Simulation summary

| crystal | space group | system | method | remark | volume [Å³/atom] | experimental value |
|---|---|---|---|---|---|---|
| Nb6V intermetallic | R-3, #148 | (0001)-plane biaxial strain: -0.75% | GGA-PBEsol | - | 16.8 | - |
| CaCuP | Amm2 | - | GGA-PBEsol | doubtful: it relaxed to a cell whose proportions differ from the given one's by over 8% | 18.1 | - |
| MgSnPAs | I212121, #24 | - | HSE | - | 26.2 | - |
| barium bismuth oxide (Ba4BiO6) | R-3c, #167 | (10-10)-plane biaxial strain: +1.2% | HSE | - | 19.2 | - |
| Fe5CoPd6 intermetallic | Immm, #71 | - | GGA-PBEsol | - | 13.1 | - |
| vanadium silver gold sulfide (V4AgAuS8) | Cm, #8 | at a pressure of 3 GPa | GGA-PBEsol | - | 17.8 | - |
| lanthanum scandium aluminum oxide (LaScAl2O6) | P-3m1, #164 | +1.5% uniaxial deformation along [11-20] | r²SCAN | - | 11.9 | - |
| Lu2GeBr2 | P-3m1, #164 | - | rev-vdW-DF2 | - | 27.1 | - |
| vanadium gallium oxide (VGaO2) | R-3m, #166 | - | r²SCAN | - | 11.0 | - |
| yttrium iridium oxide (Y6IrO12) | R-3, #148 | +4.5% uniaxial deformation along [0001] | MACE-MPA-0 (machine-learned potential) | - | 14.2 | - |
| hafnium zirconium nitride (HfZr2N) | Immm, #71 | (001)-plane biaxial strain: +1.5% | r²SCAN | - | 18.5 | - |
| YHg2Al2 | I4/mmm | - | r²SCAN+SOC | - | 21.1 | - |
| I | I4/mmm, #139 | at a pressure of 2 GPa | r²SCAN+D3(BJ) | - | 35.0 | I (Cmce) at ambient pressure: volume = 41.15 Å³/atom (100 K, diffraction) |
| Ti2PtAl3 intermetallic | P63/mmc, #194 | (0001)-plane biaxial strain: +1% | EAM (force field) | - | 16.7 | - |
| V4Mo3Ru intermetallic | P4/mmm, #123 | - | DFT-LDA | - | 13.5 | - |
| CdZnSSe | R3m, #160 | - | PET-OMat-S (machine-learned potential) | - | 24.8 | - |
| CoNiPt2 intermetallic | P-6m2, #187 | - | r²SCAN | - | 13.4 | - |
| IrCoGe2Si2 | R-3m, #166 | - | r²SCAN | - | 14.8 | - |
| Sr2RuAuZn6 intermetallic | C2/m, #12 | - | HSE | doubtful | 22.8 | - |
| YTeF | P63/mmc, #194 | +2.4% uniaxial deformation along [11-20] | HSE | - | 24.7 | - |
| BaAg2 intermetallic | Cmmm, #65 | - | PET-MAD-S 1.6 (machine-learned potential) | - | 29.4 | BaAg2 (Imma): volume = 27.99 Å³/atom (293 K, diffraction) |
| WRu intermetallic | Pm-3m, #221 | - | GGA-PBEsol | - | 14.8 | - |
| Sn4Si9C | Cm, #8 | -1.6% uniaxial deformation along [001] | BEEF-vdW | - | 22.0 | - |
| perovskite SrFeO3 | - | (001)-plane biaxial strain: -1% | GGA-PBEsol | - | 10.8 | - |
| HfGeO4 | P-4m2, #115 | - | r²SCAN | - | 10.5 | HfGeO4 (I41/a): volume = 10.34 Å³/atom (diffraction) |
| MoCu3Co2 intermetallic | P-6m2, #187 | - | GGA-PBEsol | - | 12.0 | - |
| manganese telluride (MnTe) | P63/mmc, #194 | - | DFT-LDA | not the ground state; doubtful: it relaxed to a cell whose proportions differ from the given one's by over 8% | 16.6 | MnTe (Fm-3m): volume = 26.73 Å³/atom (diffraction) |
| NbV5 intermetallic | P-3m1, #164 | -1% uniaxial deformation along [0001] | r²SCAN | - | 14.1 | - |
| C16H4Cl4N4 | P-1, #2 | at a pressure of 1.5 GPa | r²SCAN+D3(BJ) | - | 11.4 | C16H4Cl4N4 (P-1) at ambient pressure: volume = 12.89 Å³/atom (296 K, diffraction) |
| strontium lead telluride (SrPb5Te6) | C2/m, #12 | - | r²SCAN | - | 35.5 | - |
| Fe6CoPt2Mn intermetallic | P4mm, #99 | - | SevenNet-0 (machine-learned potential) | - | 12.4 | - |
| Mn5Al6 intermetallic | Immm, #71 | - | GGA-PBEsol | - | 13.3 | - |